Task: estimate the r2SCAN+D3(BJ) result for an atomically thin sheet of 4H-GaSe (3-layer stack).
Answer: calculated minimum vertical band gap 1.839 eV
Experiment gives GaSe (P63mc) a band gap of 3.0 eV (film, 2 layers, 77 K, scanning tunnelling spectroscopy).

Task: estimate the DFT (PBEsol) result for O substituting for N in Zr3CN [R3c] (1 in 6).
Answer: substitution energy E_sub -1.93 eV

Q: What does DFT (PBE) give for a neutral Fe vacancy (next to 4 B, 4 Co and 7 Fe) in Fe3CoB2 [Fmm2] (36-atom cell, from the pure elements)?
A: The defect formation energy is 1.88 eV.

Q: What does AM05 give for a Ti_{Zr} center in ZrTaSi2 [R-3m] (1-in-7 replacement)?
A: The electronic density of states near the Fermi level (within about 0.4 eV) is 0.522 states/eV per atom.